Computed values

| compound | symmetry | case | lab value | functional | remark | result |
|---|---|---|---|---|---|---|
| NiSb2O6 | Cmmm | - | - | DFT (LDA) | doubtful: it includes the strain energy of another functional's geometry | heat of formation -1.39 eV per atom |
| Sr2TeSe2 | I4/mmm | 3 GPa | - | rMS-RPBEl | - | hole eff. mass (directional harmonic avg.) 0.550 mₑ |
| Mo2CdCaO8 | I-4 | - | - | SCAN | - | median energy of optical excitations 7.520 eV |
| C4H20Cl6Ir2O6 | P-1 | - | - | BEEF-vdW | - | computed direct band gap 2.173 eV |
| IrRb2Cl2Br4 | I4/mmm | - | - | DFT (r2SCAN) | - | average DOS within approximately ±0.2 eV of the Fermi level 0.646 states/eV per atom; spin polarization around the Fermi energy -92.08 %; maximum spin magnetic moment on a single atom 0.608 μB |
| MgCdSe2 | Amm2 | -0.5% biaxial strain in the (100) plane | - | hybrid DFT (HSE06) | - | lattice parameter along the a axis 4.447 angstrom; b 8.875 angstrom; c 11.74 angstrom; density ρ 4.224 g cm⁻³; average nearest-neighbor distance 2.593 angstrom; smallest first-neighbour distance of cadmium 2.637 angstrom |
| Gd3Se2F4 | I4/mmm | - | - | DFT (r2SCAN) | doubtful: the run may have ended in a false, metastable or unconverged electronic or spin state | computed Eg 0.00 eV |
| FeCu3S4 | I-42m | - | - | DFT-PBEsol | - | average DOS within approximately ±0.2 eV of the Fermi level 0.563 states/eV per atom; spin polarization around the Fermi energy 26.41 %; arithmetic mean of the Voigt and Reuss shear moduli 20.59 GPa; Hill Young's modulus EH 57.35 GPa; elastic constant C11 108.5 GPa; elastic constant C12 83.61 GPa |
| CaInCl6 | Fm-3m | - | - | DFT-PBEsol | without LO-TO splitting | highest Γ-point phonon frequency 307 1/cm |
| Pd2Y2O5 | P42/m | constrained to the Y2Co2O5 lattice | - | PET-OMat-S (machine-learned potential) | - | elastic constant C44 46.74 GPa; Poisson's ratio (Voigt–Reuss–Hill average) 0.358; longitudinal sound velocity vl (polycrystalline) 6.247 km/s; shear sound speed (polycrystalline) 2.938 km/s; θD from the mean sound velocity 432.8 K |
| WGeO4 | Pnna | - | - | CHGNet 0.3.0 (machine-learned potential) | - | mean atomic volume 13.8 A^3/atom |
| CuInSn | I-4m2 | - | - | DFT (r2SCAN) | - | mean atomic volume 21.3 A^3/atom |
| WCu2MgN4 | I-42m | +3% axial strain along [100] at fixed cross-section | - | BLYP | - | average DOS within approximately ±0.2 eV of the Fermi level 0.701 states/eV per atom |
| SbSO | I4/mmm | at 2 GPa | - | DFT (LDA) | - | mean atomic volume 16.6 A^3/atom |
| Zr2FeAs2 | P63/mmc | - | - | SevenNet-l3i5 (machine-learned potential) | doubtful: it relaxed to a cell whose proportions differ from the given one's by over 8% | elastic constant C44 74.19 GPa; Poisson's ratio (Voigt–Reuss–Hill average) 0.357; longitudinal sound velocity vl (polycrystalline) 5.298 km/s; shear sound speed (polycrystalline) 2.495 km/s; θD from the mean sound velocity 319.9 K |
| GaCoLaSi | Cmcm | constrained to the LaPtGaSi lattice | - | DFT-PBEsol | - | computed Eg 0.00 eV |
| GeSc2HfO6 | P-6m2 | - | - | DFT (r2SCAN) | - | density ρ 5.771 g cm⁻³; average nearest-neighbor distance 2.064 angstrom; lattice parameter along the a axis 3.448 angstrom; c 12.21 angstrom; Ge-site bond length averaged over the 3 nearest neighbours 1.991 angstrom |
| nickel | Pm-3n | - | Ni (Fm-3m): volume 10.94 Å³/atom (diffraction) | DFT-PBEsol | - | mean atomic volume 10.6 A^3/atom |
| Bi4Te2S | R-3m | - | - | r2SCAN+D3(BJ)-ATM | - | heat of formation -0.25 eV per atom |
| zinc metagermanate | Cmcm | - | - | hybrid DFT (HSE06) | - | heat of formation -1.51 eV per atom |
| NpOSe | P4/nmm | +2.4% axial strain along [100] at fixed cross-section | - | TASK | - | total magnetic moment per atom 1.00 μB per atom |
| GaBr2 | C2/m | at 3 GPa | - | evGW0@PBEsol | - | computed Eg 4.23 eV |
| CuMnZrS4 | Imma | - | - | mBEEF | - | total magnetic moment per atom 0.57 μB per atom |
| Au2PbSiSe4 | I222 | - | - | DFT (r2SCAN) | - | hole eff. mass (directional harmonic avg.) 0.641 mₑ |